Y$_2$Cu$_3$GaAl$_4$ (No. 115) / r²SCAN / bulk modulus 97 GPa
GdScS$_3$ (No. 62) / r²SCAN / bulk modulus 80 GPa
Sc$_5$AgGa$_4$ (No. 123) / r²SCAN / bulk modulus 85 GPa
MgAgZn$_2$ (No. 59) / r²SCAN / bulk modulus 78 GPa
Cr$_2$PdPt$_6$ (No. 12) / r²SCAN / bulk modulus 225 GPa
LaPd$_3$Zn$_2$ (No. 191) / r²SCAN / bulk modulus 122 GPa
Tl$_2$CaO$_4$ (No. 63) / r²SCAN / bulk modulus 128 GPa
YSc$_2$As$_3$ (No. 164) / r²SCAN / bulk modulus 88 GPa
RbCr$_5$Te$_8$ (No. 12) / r2SCAN+rVV10 / bulk modulus 40 GPa
Ta$_4$WRu$_3$ (No. 139) / r²SCAN / bulk modulus 267 GPa
Sc$_2$Rh$_3$Ir$_3$ (No. 47) / r²SCAN / bulk modulus 234 GPa
K$_2$Zr$_3$OF$_{12}$ (No. 166) / r²SCAN / bulk modulus 63 GPa
HfZn$_5$ (No. 65) / r²SCAN / bulk modulus 106 GPa
ScZrCu (No. 69) / r²SCAN / bulk modulus 93 GPa
MnRhGe (Ima2) / r²SCAN / bulk modulus 155 GPa
In$_2$TiO$_3$ (No. 62) / r2SCAN+U / bulk modulus 35 GPa
RhSbTe4 (P2/m) / r2SCAN+rVV10 / bulk modulus 51 GPa
Co$_2$Ni$_{13}$ (No. 2) / r²SCAN / bulk modulus 220 GPa
Sr$_3$MnN$_3$ (No. 63) / r²SCAN / bulk modulus 78 GPa
Ba2Mn3O8 (C2/m) / r2SCAN+U / bulk modulus 121 GPa
InU3O10 (P-1) / r2SCAN+U / bulk modulus 126 GPa
zircon-type YAsO$_4$ / r²SCAN / bulk modulus 140 GPa [measured: bulk modulus = 142 GPa (zircon, powder, 300 K, high-pressure XRD)]
SrV$_3$(BO$_3$)$_4$ (No. 1) / r2SCAN+U / bulk modulus 166 GPa
LiCu$_2$Ge (No. 225) / r²SCAN / bulk modulus 103 GPa